Simulation summary

formula	space group	theory	remark	formation energy [eV per atom]	measured
ZrAgIn2	P4/mmm	LAK	-	-0.24	-
BaMg2AgGe	I4mm	BLYP	doubtful: it includes the strain energy of another functional's geometry	-0.45	-
CrCuO2	No. 63	r2SCAN	-	-1.76	CrCuO2 (delafossite 3R, R-3m): formation enthalpy = -670.8 kJ/mol (powder, 298 K, third-law analysis of literature emf data with measured heat capacity)
RhTa	No. 123	RPA@r²SCAN	doubtful: it includes the strain energy of another functional's geometry	-0.47	-
Sc2AsSe	R-3m	r2SCAN	-	-1.78	-
GaBAsSb	No. 24	MS-PBEl	-	0.07	-
Sm2ZnAl	P4/mmm	PBEsol	-	-0.29	-
AlAuNb	No. 194	HSE06	-	-0.32	-
Pd2Ti	No. 71	r2SCAN	-	-0.66	-
MnCr3Hf2	No. 166	SCAN	-	-0.09	-
CuBaP	No. 109	PBEsol	-	-0.74	-
Mg2AuGaS4	I-42m	HSE06	-	-1.01	-
AlGeP	No. 156	LAK	doubtful: it includes the strain energy of another functional's geometry	-0.43	-
Ag2Al2S2TeSe	P1	LAK	doubtful: it includes the strain energy of another functional's geometry	-0.76	-
Mg4HgSSe4	No. 160	SOGGA	-	-0.97	-
Cu3TiS4	No. 215	MACE-MPA-0 (machine-learned potential)	-	-0.67	-
AuAgY2Ba2Se2Te4	No. 38	WC	doubtful: it includes the strain energy of another functional's geometry	-1.36	-
W2Ge	No. 164	HSE06	-	0.35	-
TiWSiGe3	No. 5	r2SCAN	-	-0.15	-
InAgZr6	No. 200	PBEsol	-	-0.19	-
InSiS3	C2/m	LDA	-	-0.67	-
Ga3InAs3P	No. 6	r2SCAN	-	-0.43	-
BeLi2Si	No. 216	RPA@r²SCAN	-	-0.18	-
PtMo	No. 129	MS-PBEl	-	-0.25	-
YAl2	No. 139	PBEsol	-	-0.27	YAl2 (Fd-3m): formation enthalpy = -151 kJ/mol (298 K)
Al2Se2S	No. 8	HSE06+D3(BJ)	-	-1.08	-
TaTi2Ge2Si4	No. 21	r2SCAN	-	-0.43	-
Te4AsP3Se2	No. 8	PET-OMAD-S+D3(BJ) (machine-learned potential)	-	0.02	-
TlKS	No. 156	RPA@r²SCAN	-	-0.87	-
Ir2CaBaN2	No. 115	LDA	-	-0.77	-
WLiRbO4	No. 82	r2SCAN	-	-2.41	-
AlScBeSe4	No. 82	PBEsol	-	-0.98	-